DFT-r2SCAN predicts that Cu2HgI4 in P-42m has a smallest principal value of the conduction-band effective mass tensor of 0.26 m_0, an effective electron mass mn* in the direction of largest mass of 0.28 m_0, a m*_DOS,e of 0.27 m_0, a splitting between the lowest and next conduction bands at the conduction band minimum of 2.51 eV, a smallest splitting between the lowest and next conduction bands near the conduction band minimum of 2.29 eV and a hole effective mass in the lightest direction of 1.09 m_0. r2SCAN+rVV10 gives PbSn2P3 in C2/m a cell volume per atom of 27 Å3/atom. r2SCAN, fully quasi-harmonic gives 2H-CuInO2 in P63/mmc, No. 194 a r2SCAN full-QHA average linear CTE at room temperature of 4.3 ppm/°C. DFT-r2SCAN gives hexagonal palladium arsenide PdAs in P63/mmc, No. 194 an E_form of -0.3 eV per atom. r2SCAN+rVV10 predicts that orthorhombic potassium lithium oxide KLiO in Cmce, No. 64 has a Li quadrupolar asymmetry parameter ηQ of 0.31 and a ⁷Li QCC of 0.616 MHz. r2SCAN+rVV10 gives orthorhombic cesium vanadium sulfide Cs3VS4 in Pnma, No. 62 a magnetization M of 0.0 μB/atom. DFT-r2SCAN gives NiAs-type BiRh a ρ of 12.27 g/cm³ and a density of states at the Fermi level of 0.61 per eV per atom. In experiments on BiRh (P63/mmc), the density is 12.65 g/cm³ (pycnometric). r2SCAN+rVV10 gives orthorhombic potassium hafnium oxide K2HfO3 in Cmc21, No. 36 an E_form of -2.8 eV per atom. a symmetry test for piezoelectricity predicts that rhombohedral F6InSb in R-3, No. 148 has an absolute c-axis piezoelectric strain coefficient d33 of 0.0 pC/N, a maximum longitudinal thickness-mode coupling k_t² of 0.0 %, a maximum d33 over all orientations of 0.0 pC/N, a highest effective piezoelectric constant e33 along any direction of 0.00 C m⁻², a maximum longitudinal piezoelectric voltage coefficient of 0 mV m/N and a dh of 0.0 pC/N. DFT-r2SCAN gives orthorhombic potassium copper sulfide KCu2S2 in Pnnm, No. 58 a lowest of the three principal plasma energies of 0.41 eV, a solar-weighted absorptance of a planar surface of 65 % and an intermediate-to-maximum principal plasma frequency ratio of 0.76. r2SCAN+rVV10 predicts that Ba2Mn2Sb2O in P63/mmc has a highest hole effective mass in any crystal direction of 5.32 m_0, an energy separation to the next band at the valence band maximum of 0.09 eV, a smallest splitting between the lowest and next conduction bands near the conduction band minimum of 0.00 eV, a smallest energy separation to the next band among states near the valence band maximum of 0.00 eV, an energy separation between the CBM and the opposite-spin conduction band edge of 0.00 eV and a splitting between the spin-up and spin-down valence band maxima of 0.00 eV. evGW0 from r2SCAN predicts that hexagonal intermetallic Cs2KBi in P63/mmc, No. 194 has a smallest direct gap from eigenvalue self-consistent GW0 of 0.92 eV. DFT-r2SCAN predicts that ramsdellite TiO2 in Pnma has an E_form of -3.3 eV per atom. In the lab, TiO2 (phase not stated) shows a formation enthalpy of -944 kJ/mol, or -3.261 eV/atom (298 K). DFT-r2SCAN gives LaCuZnP2 in P3m1 a cell volume per atom of 19 Å3/atom. DFT-PBEsol predicts that orthorhombic sodium cobalt fluoride NaCoF3 in Cmcm, No. 63 has a cell volume per atom of 11 Å3/atom. Experiment gives NaCoF3 (Pnma) a volume of 11.83 Å³/atom (293 K, diffraction). evGW0 from r2SCAN predicts that tetragonal potassium palladium hydride K3PdH3 in P4/mmm, No. 123 has a smallest direct gap from eigenvalue self-consistent GW0 of 2.76 eV. DFT-r2SCAN predicts that tetragonal Mg3O12Si3Tb2 in I41/acd, No. 142 (remark: 4f levels left out) has a calculated Eg^dir of 4.80 eV. rev-vdW-DF2 predicts that rhombohedral Br2CSc2 in R-3m, No. 166 has a ρ of 4.39 g/cm³. PET-MAD, anharmonic (SCPH), static frequency at 300 K, on a structure that the potential relaxed and DFT didn't predicts that beta-AlGaO3 (temperature: 300) has a static frequency of the lowest Γ-point optical phonon at room temperature from SCPH with a machine-learned potential of 120 cm-1. DFT-r2SCAN gives trigonal C2CoNaO6 in P-31c, No. 163 a maximum zone-center phonon frequency without the nonanalytic correction of 1436 cm-1, a frequency ω of the phonon with the highest infrared intensity of 1387 cm-1, a strongest IR peak intensity normalized to the sum of all IR intensities of 85 %, a band strength A of the most intense infrared absorption of 7935 km/mol per formula unit and a volume-normalised total infrared band strength of 95.71 km/mol per Å³. r2SCAN+D4 gives orthorhombic AgHgIS in Pmma, No. 51 an average electron effective mass of 0.29 m_0. DFT-HSE06 predicts that KCu2NbSe4 in Ama2 has a calculated energy band gap of 2.2 eV. r2SCAN+rVV10 gives hexagonal zinc telluride ZnTe in P6422, No. 181 a cell volume per atom of 25 Å3/atom. Measurements on ZnTe (F-43m) find a volume of 28.22 Å³/atom (diffraction). PBE, from the Fermi surface predicts that tetragonal intermetallic Ti4Ru3Cu2 in I4/mmm, No. 139 has a ⟨ħω_p⟩ of 3.26 eV. r2SCAN with spin-orbit coupling gives Ta2SeS5 in P21/m a signed inversion gap at the r2SCAN level (positive if normal, negative if inverted) of -0.19 eV. r2SCAN+rVV10 gives monoclinic C2N2PbS2 in C2/c, No. 15 (remark: without LO-TO splitting) a highest Γ-point phonon frequency of 2067 cm-1. Measurements on it find a highest zone-centre phonon of 2034 cm⁻¹ (powder, 295 K, Raman). DFT-r2SCAN gives tetragonal BF5Li2 in I41/amd, No. 141 (remark: without LO-TO splitting) a highest Γ-point phonon frequency of 1106 cm-1. DFT-HSE06 gives tetragonal lutetium silver sulfide LuAgS2 in I41md, No. 109 a cell volume per atom of 21 Å3/atom. r2SCAN, of the electrons alone, at long wavelengths gives Li2SiF6 in Immm a linear birefringence of 0.006 and a refractive index of 1.298. DFT-HSE06 gives orthorhombic sodium gold sulfide NaAuS in Cmcm, No. 63 a calculated energy band gap of 3.0 eV. DFT-HSE06 predicts that Ca3O2Te in P-3m1 has a calculated Eg^dir of 0.64 eV. DFT-r2SCAN gives D023 Al3Zr in I4/mmm, No. 139 a ρ of 4.15 g/cm³, an energy relative to competing phases of -70 meV per atom, an E_coh of 4.64 eV per atom and a density of states at the Fermi level of 0.24 per eV per atom. When it is measured, the density is 4.1 g/cm³ (tetragonal).